Computed values

SrNi2Ga3 [P6/mmm] by HISS -> DOS near E_F (about ±0.2 eV) 0.495 states/eV per atom
Ga3AlP3N [Amm2] by PET-OMAD-S (machine-learned potential) -> θ_D from elastic constants 452.9 K
Au2ZnSnTe4 [I-4] by r2SCAN -> formation energy -0.20 eV atom⁻¹
K4H3F [I4/mmm] by PBEsol -> B_0 18 GPa
K2CaZnSTe2 [Cm] by LDA -> hole effective mass m_h* harmonically averaged over directions 0.700 m₀
NbTaW2Si2 [Fmm2], on the lattice of HfTaW2Si2 by r2SCAN (remark: without LO-TO splitting) -> highest optical phonon frequency at Γ 449 cm^-1
GaMoO4F [P4/nmm] by HSE06 (remark: without LO-TO splitting) -> highest optical phonon frequency at Γ 1030 cm^-1
Ba2BiTaO6 [C2/m] by M05 -> calculated minimum direct band gap 4.548 eV [lab value: Ba2BiTaO6 (R-3): band gap 3.2 eV (film, 40 nm, optical absorption)]
Ge3Sn6C [R3m], at p = 6 GPa by LDA -> volume 23.8 Å3/atom
LiS8 [P-1], at p = 1.5 GPa by rVV10 -> a-axis length 5.126 Å, lattice constant b 6.385 Å, length of lattice vector c 6.295 Å, density 2.386 g/cm^3, average nearest-neighbor distance 1.988 Å, minimum first-shell coordination distance d_min of S 1.917 Å
ordered Sn0.8Ge0.2Te [I4] by r2SCAN -> a-axis length 9.963 Å, length of lattice vector c 6.379 Å, density 6.218 g/cm^3, average nearest-neighbor distance 2.965 Å, minimum first-shell coordination distance d_min of Ge 2.767 Å, maximum first-shell Ge–neighbour separation r_max 3.073 Å
Cd2Sn2As2BiSb [C2] by PBEsol -> formation energy 0.01 eV atom⁻¹
K2AcLuSe4 [P2/m] by MACE-MPA-0 (machine-learned potential) (remark: without LO-TO splitting) -> highest optical phonon frequency at Γ 156 cm^-1
B5N2PAs2 [R3m] by HSE06 -> volume 10.0 Å3/atom
Zr3CoZn2 [P4/mmm] by r2SCAN (remark: not the ground state; doubtful) -> DOS near E_F (about ±0.2 eV) 0.567 states/eV per atom
ordered Lu2Se2.5S0.5 [Pm] by PBEsol -> S-wave velocity of the polycrystalline material 1.732 km s⁻¹, θ_D from elastic constants 193.6 K
PtCuZn [I4mm] by SCAN -> formation energy -0.33 eV atom⁻¹
AlAsO4 [F-43m] by r2SCAN -> conduction-band effective mass 0.52 m₀
CaZn2O3 [P63mc] by DD-r2SCANH -> calculated minimum direct band gap 3.959 eV
InRhF6 [R-3] by HSE06 -> formation energy -2.22 eV atom⁻¹
AgMgRhH6 [F-43m] by mBEEF -> conduction-band effective mass 0.62 m₀
TiMnPt2 [I4/mmm] by HSE12s -> lowest ω_opt(Γ) (< 0 if imaginary) 92.28 cm^-1
KBiF6 [P312] by PBEsol (remark: doubtful) -> a-axis length 5.813 Å, length of lattice vector c 5.657 Å, mean bond length between the K site and its 6 nearest neighbours 2.660 Å
Cd3HgTe4 [R3m] by SG4 -> lowest ω_opt(Γ) (< 0 if imaginary) 18.22 cm^-1
Cs3TaO2S2 [Imm2], with the lattice vectors of Cs3VO2S2 by PBEsol -> lowest ω_opt(Γ) (< 0 if imaginary) -45.02 cm^-1, one-third of the trace of the high-frequency dielectric tensor 3.261, orientationally averaged refractive index in the long-wavelength limit 1.806
Sc4AsSe3 [Cmmm], +1% (001) biaxial strain by PBEsol -> volume 20.0 Å3/atom
Ba2YPdO6 [Fm-3m] by MACE-MPA-0 (machine-learned potential) -> formation energy -2.29 eV atom⁻¹
HfSnGe2O8 [I-4] by PBEsol -> B_0 210 GPa
Sn3TeS2Se3 [P3m1] by r2SCAN -> calculated energy band gap 0.00 eV
Ti2Fe [Cmcm] by MACE-MPA-0 (machine-learned potential) (remark: without LO-TO splitting) -> highest optical phonon frequency at Γ 246 cm^-1
ZrPtSe2Te2 [P3m1] by r2SCAN+D3(BJ) -> formation energy -0.86 eV atom⁻¹
BaS3 [P-421m] by HISS -> calculated minimum direct band gap 2.949 eV [lab value: BaS3 (P-421m): optical gap 2.6 eV (give or take 0.1, at room temperature, from a Tauc plot of transmittance, on a polycrystalline film)]